DFT results

Q: What does PBE+D3(BJ) give for 2H-WSe2 (under biaxial strain of +2% in the (0001) plane, other dimensions fixed) (remark: without LO-TO splitting)?
A: The maximum zone-center phonon frequency (no LO-TO splitting) is 301 cm⁻¹.
Experiment gives unstrained WSe2 (P63/mmc) a highest zone-centre phonon of 310 cm⁻¹ (resonant Raman scattering).

Q: What does DFT (PBE) give for CuBr in P6_3mc (constrained to the CuCl lattice)?
A: The avg. NN distance rNN is 2.337 Å and the mean bond length between the Br site and its 4 nearest neighbours is 2.349 Å.